{"compound": "CsCl-type LuHg", "space_group": "Pm-3m, No. 221", "method": "PET-OMAD-S (machine-learned potential)", "V/N [Å^3/atom]": 23.1, "experiment": "volume 23.46 Å³/atom (diffraction)"}
{"compound": "ZrSiO4", "space_group": "I41/amd", "system": "at 5 GPa", "method": "DFT (PBEsol)", "V/N [Å^3/atom]": 10.7, "experiment": "ZrSiO4 (I41/amd) at ambient pressure: volume 10.99 Å³/atom (diffraction)"}